Simulation summary

1. TiGe in Fm-3m: SCAN volume per atom 16.9 Å3/atom
2. C49 HfSi2 in No. 63: vdW-DF volume per atom 17.2 Å3/atom [measured: volume 16.23 Å³/atom (diffraction)]
3. CoZnSi2As2 in R3m: GGA-PBEsol volume per atom 16.0 Å3/atom
4. PdAuSn8 in C222, +1% biaxial strain in the (001) plane: PET-OMAD-S (machine-learned potential) volume per atom 24.4 Å3/atom